Ru<sub>5</sub>CoSc<sub>6</sub> [Immm] by Meep, on r²SCAN → dense-line contrast of the mask 91.2 %, mask-induced best-focus difference between two pitches 13.8 nm
SnCdCu<sub>2</sub>Te<sub>2</sub>S<sub>2</sub> [C2] by r²SCAN+rVV10 → D<sub>calc</sub> 5.62 g/cm^3, decomposition energy (negative if stable) 36 meV per atom, cohesive energy per atom 3.39 eV atom⁻¹
Al<sub>4</sub>CdAs<sub>4</sub>Se [R3m] by Boltzmann equation in the hybrid HSE06 → ratio of κ<sub>L</sub> along the most conductive direction to that along the least conductive at 300 K (Boltzmann transport, HSE06) 3.64, lattice thermal conductivity along the least conductive direction at 300 K (BTE, HSE06) 5.89 W/m·K, mode-averaged phonon linewidth normalized by frequency at 300 K with the HSE06 hybrid functional 0.6 %, direction-averaged lattice thermal conductivity κ<sub>lat</sub> at 300 K from the HSE06 phonon BTE 16.27 W/m·K
chalcopyrite SnBeP<sub>2</sub> by r²SCAN → formation energy per atom -0.3 eV atom⁻¹
perovskite thulium cobaltite by r²SCAN+U (remark: 4f levels left out) → computed band gap 2.0 eV
HgBeS2 [I-42d], (103) surface by r²SCAN+rVV10 → surface energy 0.7 J/m²
orthorhombic TiLaO<sub>3</sub> [Pnma] by r²SCAN → net spin moment 0.0 μ_B/atom [measured: TiLaO3 (phase not stated): saturation moment per atom = 0.0014 μB (polycrystal, 4.2 K, weak ferromagnet, approximate value)]
InZn<sub>2</sub>AgTe<sub>4</sub> [I-42m], temperature: 600 by Boltzmann equation in r²SCAN → mean relative phonon linewidth at 600 K (BTE, r2SCAN) 4.48 %
Nb<sub>3</sub>Te<sub>4</sub> [P6<sub>3</sub>/m] by r²SCAN → D<sub>calc</sub> 7.07 g/cm^3, decomposition energy (negative if stable) -41 meV per atom, cohesive energy per atom 4.61 eV atom⁻¹, N(E<sub>F</sub>) 0.48 per eV per atom
PbRb<sub>2</sub>O<sub>3</sub> [Pnma] by r²SCAN → cell volume per atom 20 Å3/atom [measured: volume = 20.16 Å³/atom (diffraction)]
W<sub>3</sub>Ti [Immm] by G0W0@r²SCAN → hot-electron lifetime at 2 eV (G0W0) 11.9 fs, G₀W₀ IMFP for 2 eV electrons 7.5 nm, G₀W₀ IMFP for 5 eV electrons 1.1 nm, G0W0 quasiparticle lifetime of holes 2 eV below the Fermi level 5.8 fs, hole IMFP at 2 eV (G0W0) 1.8 nm
Sc3BO6 [Cmc21], (111) surface by r²SCAN+rVV10 → surface energy 1.4 J/m²